Simulation summary

GaZnYO4 (space group #160) by BLYP → effective mass of electrons 0.37 m_e
BiBa4Sb (space group #107), under biaxial strain of -1% in the (001) plane by PET-OMat-S (machine-learned potential) → cell volume per atom 44.7 Å3/atom
MoW3Se8 (space group #44) by PBE+D3(BJ) → distance from Se to its farthest first-shell neighbor 2.536 Å
Al2B2N3As (space group Cm) by GGA-PBEsol → theoretical density 3.409 g/cm^3, average nearest-neighbor distance 1.629 Å, lattice constant a 14.23 Å, b 2.695 Å, c 5.061 Å, lattice angle β of the conventional cell 104.8 degrees
Ba2OsGaO6 (space group Fm-3m) by GGA-PBEsol (remark: not the ground state) → computed E_gap 0.00 eV
alpha-selenium monobromide, under 8 GPa by LDA → cell volume per atom 21.2 Å3/atom [observed: SeBr (Aea2) at ambient pressure: volume = 31.48 Å³/atom (diffraction)]
Ga2La3Eu3O10 (space group #42) by HSE → largest on-site spin moment 6.654 μ_B
ZrZnK2O4 (space group #216) by LDA → computed E_gap 1.59 eV
GaAlBN3 (space group P3m1), at 8 GPa by GW (G₀W₀@PBEsol) → computed E_gap 4.18 eV
TiNbHf2O8 (space group #111) by GGA-PBE → cell volume per atom 10.9 Å3/atom
Rb2Mg2SbBi (space group #99), uniaxial strain ∥ [001]: -2% by GW (G₀W₀@PBE) → computed minimum direct band gap 1.118 eV
In3Sc2YN6 (space group #156) by PET-MAD-S 1.6 (machine-learned potential) → cell volume per atom 12.4 Å3/atom
Al3Cd (space group #187) by PET-MAD-S 1.6 (machine-learned potential) → incompressibility 76 GPa
Li2Ba2CS (space group #187) by r²SCAN → effective mass of electrons 0.36 m_e
V6EuGe6 (space group #191) by PBE+U → largest on-site spin moment 6.600 μ_B
MoNb2S5Se, sheet by GGA-PBE → average nearest-neighbor distance 2.459 Å, thickness t measured between outermost atomic centres 3.328 Å, lattice constant a 3.312 Å, b 17.23 Å, mean bond length between the Nb site and its 6 nearest neighbours 2.492 Å